DFT results

1. ordered ZnS0.5Se0.5 [R3m, #160]: PBE a 3.947 Å, unit cell dimension c 19.36 Å
2. MnP-type PdSi [Pnma]: PBE a 5.616 Å, length of lattice vector b 3.473 Å, unit cell dimension c 6.173 Å, ρ_calc 7.420 g/cc, average nearest-neighbor distance 2.456 Å, minimum atomic pair distance r_min 2.456 Å; vs observed: a = 5.65, b = 3.4, c = 6.15 Å (powder, X-ray diffraction, on the paper's own axes), density 7.76 g/cm³ (MnP type)
3. TaWS4 (tantalum tungsten sulfide) [P-6m2, #187]: PBE+D3(BJ) a 3.228 Å, unit cell dimension c 12.03 Å
4. cubic scandium nitride, Hf_Sc, substituted fraction x = 1/16: PBE a 4.517 Å, average distance from the impurity site to the 6 nearest atoms 2.225 Å, per-atom volume change ΔV/V0 -0.046 %
5. TiWN2 (titanium tungsten nitride) [P-6m2, #187], C_N, x_C = 5.56%: PBEsol a 2.849 Å, unit cell dimension c 5.573 Å, average distance from the impurity site to the 6 nearest atoms 2.156 Å, per-atom volume change ΔV/V0 0.315 %
6. RuZnB4 (ruthenium zinc boride) [Pmm2, #25]: PBE a 2.844 Å, length of lattice vector b 4.768 Å, unit cell dimension c 4.072 Å, ρ_calc 6.306 g/cc, average nearest-neighbor distance 1.896 Å, minimum atomic pair distance r_min 1.726 Å
7. rock-salt AgCl [Fm-3m]: PBE a 5.605 Å; vs observed: a = 5.549 Å (298 K)
8. PtSeTe [P3m1, #156]: PBE+D3(BJ) a 3.922 Å, unit cell dimension c 4.912 Å
9. half-Heusler ScNiSb, Pb_Sb, substituted fraction x = 1/8: PBE a 6.134 Å, average distance from the impurity site to the 4 nearest atoms 2.708 Å, per-atom volume change ΔV/V0 0.900 %
10. SrCu2O2 (strontium copper oxide) [Fddd, #70], Lu_Sr, substituted fraction x = 1/6: PBE a 7.960 Å, length of lattice vector b 7.888 Å, unit cell dimension c 9.656 Å, average distance from the impurity site to the 6 nearest atoms 2.305 Å, per-atom volume change ΔV/V0 -0.313 %
11. Ga3Al2As4Sb [Cm], Ge substituting for Ga (site 3 of 3), 1 in 9: PBEsol a 7.135 Å, length of lattice vector b 4.115 Å, unit cell dimension c 16.77 Å, average distance from the impurity site to the 4 nearest atoms 2.520 Å, per-atom volume change ΔV/V0 0.656 %
12. ZnSiN2 (zinc silicon nitride) [R3m, #160], Al_Zn, biaxially strained by +0.8% in the ordered crystal's own (0001) plane, 1 out of 7: PBE+D3(BJ) a 3.084 Å, unit cell dimension c 15.37 Å, average distance from the impurity site to the 4 nearest atoms 1.868 Å, per-atom volume change ΔV/V0 -0.858 %
13. ordered Sn0.1Si0.4Ge0.5 [I-4m2, #119], Ga_Si (site 1 of 2), substituted fraction x = 1/12: r²SCAN a 3.990 Å, unit cell dimension c 28.60 Å, average distance from the impurity site to the 4 nearest atoms 2.441 Å, per-atom volume change ΔV/V0 0.458 %
14. Y-Ru compound Y3Ru [Pnma, #62]: PBEsol a 7.229 Å, length of lattice vector b 9.070 Å, unit cell dimension c 6.253 Å, ρ_calc 5.959 g/cc, average nearest-neighbor distance 2.756 Å, minimum atomic pair distance r_min 2.695 Å; vs observed: a = 7.325, b = 9.256, c = 6.337 Å (single crystal, single-crystal X-ray diffraction, on the paper's own axes)
15. CoNi2Si6 (cobalt nickel silicide) [Immm, #71]: PBEsol a 3.778 Å, length of lattice vector b 5.348 Å, unit cell dimension c 11.31 Å, ρ_calc 5.010 g/cc, average nearest-neighbor distance 2.301 Å, minimum atomic pair distance r_min 2.293 Å
16. ordered Ga0.5Al1.5O3 [R3, #146], Pb_Al (site 2 of 3), substituted fraction x = 1/12: PBEsol a 4.914 Å, unit cell dimension c 13.29 Å, average distance from the impurity site to the 6 nearest atoms 2.249 Å, per-atom volume change ΔV/V0 4.695 %
17. half-Heusler TiCoAs: PBE a 5.606 Å, ρ_calc 6.850 g/cc, average nearest-neighbor distance 2.428 Å, mean interatomic distance between arsenic and its 4 nearest neighbouring atoms 2.428 Å
18. ScSnSbTe4 [R3m, #160], P_Te (next to 3 Sc and 3 Sn), substituted fraction x = 1/16: rev-vdW-DF2 a 4.235 Å, unit cell dimension c 41.22 Å, average distance from the impurity site to the 6 nearest atoms 2.890 Å, per-atom volume change ΔV/V0 -3.051 %
19. ordered Mo0.5W0.5Se2 [C2/m, #12]: PBE+D3(BJ) a 26.14 Å, length of lattice vector b 3.279 Å, unit cell dimension c 5.680 Å, ρ_calc 8.327 g/cc, average nearest-neighbor distance 2.529 Å, β (conventional cell) 102.5 °
20. Fe2AlB2 [Cmmm]: PBEsol a 2.901 Å, length of lattice vector b 11.01 Å, unit cell dimension c 2.813 Å, ρ_calc 5.928 g/cc, average nearest-neighbor distance 2.001 Å, minimum atomic pair distance r_min 1.744 Å; vs observed: a = 2.923, b = 11.027, c = 2.865 Å (powder XRD, on the paper's own axes)
21. ordered NaCl0.8Br0.2 [R-3m, #166]: PBEsol a 4.013 Å, unit cell dimension c 49.17 Å, ρ_calc 2.445 g/cc, average nearest-neighbor distance 2.828 Å, minimum atomic pair distance r_min 2.818 Å
22. AlGa2P2As [Imm2], N substituting for P (next to 2 Al and 2 Ga), 1 in 10: PBE a 3.893 Å, length of lattice vector b 3.899 Å, unit cell dimension c 16.52 Å, average distance from the impurity site to the 4 nearest atoms 2.042 Å, per-atom volume change ΔV/V0 -3.888 %
23. BeZrB (beryllium zirconium boride), (11-20)-oriented film, slab thickness of about 8 Å, surface indexed in the ordered cell: PBEsol a 3.455 Å, length of lattice vector b 5.877 Å, average nearest-neighbor distance 2.082 Å, thickness d from the bottommost to the topmost atom 6.769 Å
24. ordered Si0.5Ge0.5 [P3m1, #156]: PBE a 3.962 Å, unit cell dimension c 12.98 Å